Computed values

With PET-OMat-S (machine-learned potential), we obtain for NiCo2Cu in No. 25 a volume per atom of 11.1 Å³ per atom. Calculations on NiCo4Ge in No. 187 with LDA yield a net spin moment of 0.82 Bohr magnetons per atom. With LDA, we obtain for WS2 in P63/mmc (+2.4% biaxial strain in the (0001) plane, other dimensions held) a theoretical lowest direct bandgap of 1.567 eV. In the lab, unstrained WS2 (P63/mmc) shows a smallest direct gap of 1.97 eV (spectroscopic ellipsometry). Calculations on W2ZnCdO8 in No. 3 ((100) plane strained biaxially by +0.8%) with PBEsol yield a volume per atom of 11.8 Å³ per atom. Calculations on Ge-III with LDA yield a ΔE relative to P63/mmc of 109.3 meV atom⁻¹. With PBE, we obtain for NbAlO4 in No. 65 ((010) plane strained biaxially by +0.8%) a ΔE vs. the undeformed cell of 2.073 meV atom⁻¹ and a mean in-plane stress (negative in compression) of 4.210 GPa. Calculations on a freestanding sheet of MoO3 with vdW-DF yield a harmonic mean of the directional hole effective masses of 1.253 m0. With r²SCAN, we obtain for AlScN2 in No. 156 a lowest optical phonon frequency at Γ (imaginary shown as negative) of 212.6 cm⁻¹, a one-third of the trace of the high-frequency dielectric tensor of 5.393, a polarization-averaged long-wavelength refractive index of 2.322 and a birefringence Δn (n_e − n_o) of -0.014.